1. Ca5Zn4Ge [P4/mmm, No. 123]: HSEsol calculated bandgap energy 0.0 eV
2. Sc6PtSe2(10-10) surface [P-62m, No. 189], 19.4 Å thick film: HSE12s calculated bandgap energy 0.0 eV
3. PtNi3Al4(100) surface [I4/mmm, No. 139], 6.2 Å thick film: HISS calculated bandgap energy 0.0 eV
4. Pt2Te(11-20) surface [P63/mmc, No. 194], 7.8 Å thick film: HSE calculated bandgap energy 0.0 eV
5. CdSnHg2Se4 [Pmn21, No. 31]: HSE12s calculated bandgap energy 1.4 eV
6. NbCuAl(100) surface [I4mm, No. 107], 7.2 Å thick film: HISS calculated bandgap energy 0.0 eV
7. SrBiAs [Cmcm, No. 63]: HSE calculated bandgap energy 0.0 eV
8. BaYCo4P4(101) surface [P4/mmm, No. 123], 3.5 Å thick film: HSE calculated bandgap energy 0.0 eV
9. GeP (germanium phosphide) [P-3m1, No. 164]: HSE06+D3(BJ) calculated bandgap energy 0.0 eV [lab value: GeP (C2/m): band gap 0.9 eV]
10. Nb4N5(110) surface [I4/m, No. 87], 14.5 Å thick film: HSE calculated bandgap energy 0.0 eV
11. SrZn2AlSi(100) surface [I4mm, No. 107], 6.4 Å thick film: HSE calculated bandgap energy 0.0 eV
12. Cu2GeSe3 (copper germanium selenide) [Cmc21, No. 36], (010) surface, 10.1 Å thick film: r²SCAN calculated bandgap energy 0.4 eV [lab value: bulk Cu2GeSe3 (Imm2): band gap 0.8 eV (thermal gap)]
13. Ni3Ag3Sn2(11-20) surface [R-3m, No. 166], 10.9 Å thick film: SCAN+rVV10 calculated bandgap energy 0.0 eV
14. Sc2S2Se [Immm], (100) surface, 14.9 Å film: GGA-PBEsol calculated bandgap energy 1.0 eV
15. 15R-zinc sulfide(11-20) surface, 5.7 Å thick film: LDA calculated bandgap energy 2.6 eV [lab value: bulk ZnS (phase not stated): band gap 3.67 eV (bulk)]
16. Ti2Mn2NiRuAl2 [P-4m2, No. 115]: PBEsol+DMFT calculated bandgap energy 0.0 eV
17. Y5GeTe4, slab model of the (001) surface, about 9 Å thick, with lutetium in place of the outermost yttrium: r²SCAN calculated bandgap energy 0.0 eV
18. Cs2NiCl5 [I4mm]: GGA-PBEsol calculated bandgap energy 0.5 eV
19. Mg5Ni [P4/mmm], (110) surface, 4.4 Å film: r²SCAN calculated bandgap energy 0.0 eV
20. Ag2TeCl6 [R-3, No. 148], two-dimensional (2D) nanosheet, N = 2 layers: MGGAC calculated bandgap energy 2.8 eV
21. Fe8Ga [Immm]: HISS calculated bandgap energy 0.0 eV
22. HfTa3WC5 [I4mm, No. 107]: HSE12s calculated bandgap energy 0.0 eV
23. Sc3AuO6 [P-1, No. 2]: LDA calculated bandgap energy 1.8 eV
24. BaNi3 [R-3m], (11-20) surface, 4.1 Å film: HISS calculated bandgap energy 0.0 eV
25. PdNiTe [Pnma, No. 62]: HSE calculated bandgap energy 0.0 eV
26. BaYb2NiO5 [Immm]: PBEsol+SOC (remark: 4f levels left out) calculated bandgap energy 0.0 eV
27. La2NiAl4Ge2(101) surface [I4/mmm, No. 139], 8.3 Å thick film: HSE calculated bandgap energy 0.0 eV
28. MgGa2 [P63/mmc], (0001) surface, 3.4 Å film: r2SCAN+SOC calculated bandgap energy 0.0 eV
29. MnCo5(101) surface [P4/mmm, No. 123], 4.7 Å thick film: r²SCAN calculated bandgap energy 0.0 eV
30. Ni3In(100) surface [I4/mmm, No. 139], 3.8 Å thick film: GGA-PBEsol calculated bandgap energy 0.0 eV [lab value: bulk Ni3In (P63/mmc): band gap 0 eV (a metal, no gap)]
31. ZrSn2Se6 [R-3], sheet, 3 layers: HSE06+D3 calculated bandgap energy 1.1 eV
32. ordered AlAs0.6P0.2Sb0.2 [Cm, No. 8]: r²SCAN calculated bandgap energy 1.1 eV